crystal; space group; system; method; result; lab value
tetragonal Pd2Sr3; P4/mbm, #127; -; r²SCAN; total magnetic moment per atom 0.0 μB per atom; -
cubic AuHgRa2; Fm-3m, #225; -; r²SCAN; E_f -0.5 eV/atom; -
monoclinic CsI5Pt; C2/m, #12; temperature: 300; r2SCAN+rVV10; "four-phonon scattering fraction for heat-carrying modes at 300 K from the Boltzmann transport equation with r2SCAN 11 %; Λ at κ_cum/κ_L = 0.5 (r2SCAN phonon BTE, 300 K) 10.3 nm"; -
LuCuTe2; P3m1; temperature: 600, bands: hse06, carriers: electrons, doping: 20; perturbation theory (r2SCAN); optical dielectric constant (AMSET input) 10.6; -
monoclinic cadmium tetraphosphide; P2_1/c, #14; -; r2SCAN, harmonic; "ratio of the upper to the lower edge of the first phononic band gap (r2SCAN, 1 if gapless) 1.25; phonon ω_max (r2SCAN) 486 cm^-1; lowest Γ-point optical phonon frequency (r2SCAN, negative if imaginary) 33 cm^-1"; -
trigonal BaCd2Sb2; P-3m1, #164; -; r2SCAN+rVV10; "ρ 6.26 g/cm^3; energy above the convex hull of competing phases -58 meV per atom; crystal binding energy relative to isolated atoms 2.78 eV/atom"; -
rhombohedral AuBaRa; R3m, #160; -; linear response in PBEsol; electron-phonon coupling constant λ 0.33; -
monoclinic MgNa2S4Si; C2, #5; -; HSE; calculated band gap 4.5 eV; -
tetragonal zinc iodide; I-42d, #122; -; DD-r2SCANH with spin-orbit coupling; bandgap difference (lowest direct − fundamental, DD-r2SCANH) 0.00 eV; -
CaBe2Cl6; C2/c; -; r2SCAN+rVV10; "ρ 2.20 g/cm^3; energy above the convex hull of competing phases 40 meV per atom; crystal binding energy relative to isolated atoms 4.02 eV/atom"; -
monoclinic bismuth niobate; P2/c, #13; -; HSE; energy above the convex hull of competing phases 26 meV per atom; -
rucklidgeite (Bi2PbTe4); -; -; HSE; calculated band gap 0.8 eV; band gap = 0.23 eV (an indirect gap, at 17 K, by angle-resolved photoemission, on a single crystal)